Calculated properties

When Mg2Y (P63/mmc) is measured, the formation enthalpy is -42.61 kJ/mol, or -0.1472 eV/atom (calorimetry). At the SevenNet-0 (machine-learned potential) level, Mg2Y (space group I41/amd) shows a formation energy of -0.04 eV/atom.
At the HISS level, P_S (site 2 of 2) in Y8C3NS4 (space group R-3m) (substitution level 1/8) shows a density of states within about 0.4 eV of the Fermi level of 0.085 states/eV per atom.
According to DFT-PBEsol, a neutral O interstitial in CaMg4Rh (space group Pmma) (48-atom cell, from the pure elements) has a formation energy of -4.62 eV.
At the hybrid DFT (HSE06) level, Y2CoAl4Ge2 (space group I4/mmm) shows a density of states within about 0.2 eV of the Fermi level of 0.173 states/eV per atom.
At the PBEsol+DMFT level, Mn2Ge (space group P63/mmc) shows a largest lasting moment of a d shell in the paramagnet of 2.653 μB and a largest instantaneous moment of a d shell of 3.029 μB.
At the DFT (r2SCAN) level, the (100) surface plane of Sr2Sb2Te (space group I4/mmm) (6.4 Å thick layer) shows a mean distance to the nearest neighbour of 3.167 Å, a distance between the film's outermost nuclei of 4.583 Å and a shortest distance between two atoms of 2.819 Å.
According to DFT-PBEsol, a (010) film of Fe2C (about 10 Å thick, with Mn for the outermost Fe) has a net magnetic moment of 1.02 μB/atom.
According to hybrid DFT (HSE06), ScZn2Ga (space group P4/mmm) has a formation energy of -0.40 eV/atom.